Computed values

| Formula | Space group | Case | Method | Remark | Result | measured |
|---|---|---|---|---|---|---|
| h-boron nitride | P63/mmc | under uniaxial strain of +1.6% in the [11-20] direction | GFN1-xTB (tight binding) | - | mean atomic volume 9.3 A^3/atom | unstrained BN (P63/mmc): volume 9.04 Å³/atom (diffraction) |
| In2AlSb3 | P3m1 | - | PBE | - | lattice parameter a 4.578 Å; cell parameter along the c axis 11.23 Å; density ρ 5.067 g/cm3; mean nearest-neighbour distance 2.772 Å | - |
| HfSn3O8 | P-42m | - | PBEsol | - | lowest optical-branch frequency at the BZ center (negative for an imaginary mode) -149.1 cm-1; orientationally averaged electronic relative permittivity εr,∞ 5.264; n∞ (orientational average) 2.294 | - |
| B3NP2 | Imm2 | +2% equibiaxial strain in (100) | HSE06@PBE | - | calculated Eg^dir 1.713 eV | - |
| PbS2O5 | P21/c | +2% biaxial strain in the (001) plane | PBEsol | - | lattice parameter a 4.564 Å; b 9.446 Å; cell parameter along the c axis 11.98 Å; density ρ 4.779 g/cm3; mean nearest-neighbour distance 1.652 Å; shortest Pb–X distance (X in the first shell) 2.478 Å | - |
| InSe | - | sheet, -0.75% biaxial strain in its plane | MS2 | - | calculated band-gap energy 2.17 eV | - |
| YMg3Si2 | P6/mmm | 1.5 GPa | PBE | - | mean atomic volume 20.2 A^3/atom | - |
| La2MnFeO6 | R-3 | - | PET-OMat-S (machine-learned potential) | not the ground state; without LO-TO splitting | highest optical phonon frequency at Γ 565 cm-1 | - |
| Ta2Nb4Se15 | Cm | - | PBEsol | - | ΔEf -0.48 eV per atom | - |
| HfSTe | - | two-dimensional crystal, both in-plane lattice constants changed by +2.4% | PBEsol | - | mean nearest-neighbour distance 2.652 Å; thickness d from the bottommost to the topmost atom 3.112 Å; shortest S–X distance (X in the first shell) 2.534 Å; first-shell S bond distance (max.) 2.534 Å | - |
| ordered W0.5Mo0.5Te2 | P-6m2 | - | rev-vdW-DF2 | - | mean atomic volume 25.4 A^3/atom | - |
| Hg3SSeTe | P3m1 | - | Stillinger-Weber (force field) | without LO-TO splitting | highest optical phonon frequency at Γ 330 cm-1 | - |